Computed values

formula & space group & case & method & remark & result & lab value \\
\hline
theta-NTa & - & +4.5% uniaxial strain along [0001] & r2SCAN+SOC & - & density of states within about 0.2 eV of the Fermi level 0.019 states/eV per atom; energy relative to the unstrained cell 51.26 meV/atom; uniaxial stress, positive in tension 33.10 GPa & - \\
MoRu5 & P-6m2, No. 187 & - & LDA & - & density of states within about 0.2 eV of the Fermi level 0.907 states/eV per atom & - \\
Ti2TaNbC4 & P4/mmm & on the lattice of Hf2TaNbC4 & GGA-PBEsol & - & density of states within about 0.2 eV of the Fermi level 0.337 states/eV per atom & - \\
cubic CZr & - & at 1.5 GPa & GGA-PBEsol & - & density of states within about 0.2 eV of the Fermi level 0.153 states/eV per atom; mean Fermi velocity 5.636 10⁵ m/s; shear modulus (Hill average) 174.0 GPa; Young's modulus (Hill average) 421.4 GPa; elastic constant C11 512.8 GPa; elastic constant C12 107.7 GPa & CZr (B1, Fm-3m) at ambient pressure: shear modulus 178 GPa (300 K); CZr (Fm-3m) at ambient pressure: C11 470 GPa (roughly, at room temperature, from phonon dispersion curves); CZr (cubic, Fm-3m) at ambient pressure: Young's modulus 410 GPa; CZr (rock salt, Fm-3m) at ambient pressure: C12 99 GPa (single crystal) \\
fluorite-type Al2Au & - & at 5 GPa & RPBE & - & density of states within about 0.2 eV of the Fermi level 0.297 states/eV per atom; mean Fermi velocity 10.92 10⁵ m/s; Drude plasma energy (mean over directions) 7.698 eV; resistivity times mean free path, ρλ (mean over directions) 9.902 10⁻¹⁶ Ω m² & - \\
B6Y & Pm-3m, No. 221 & - & LDA & - & density of states within about 0.2 eV of the Fermi level 0.122 states/eV per atom & - \\
VN & P-62m & on the lattice of TaN & vdW-DF-cx & doubtful & density of states within about 0.2 eV of the Fermi level 0.419 states/eV per atom & - \\
rutile-type O2Rh & - & -4.5% biaxial strain in the (110) plane & PBEsol+SOC & - & density of states within about 0.2 eV of the Fermi level 0.535 states/eV per atom & - \\
beta-WB & Cmcm & - & LDA (VWN) & - & density of states within about 0.2 eV of the Fermi level 0.402 states/eV per atom; mean Fermi velocity 6.554 10⁵ m/s & - \\
Al5PtW2 & P4/mmm, No. 123 & - & r2SCAN+rVV10 & - & density of states within about 0.2 eV of the Fermi level 0.513 states/eV per atom & - \\
Heusler HfInPd2 & - & - & r²SCAN & - & density of states within about 0.2 eV of the Fermi level 0.544 states/eV per atom; mean Fermi velocity 4.851 10⁵ m/s & - \\
beta-AlCo & - & +0.75% biaxial strain in the (111) plane & GGA-PBEsol & - & density of states within about 0.2 eV of the Fermi level 0.430 states/eV per atom; mean Fermi velocity 3.158 10⁵ m/s; Drude plasma energy (mean over directions) 4.008 eV; Drude plasma energy (in the basal plane) 3.994 eV; Drude plasma energy (along c) 4.037 eV; resistivity times mean free path, ρλ (mean over directions) 16.83 10⁻¹⁶ Ω m² & - \\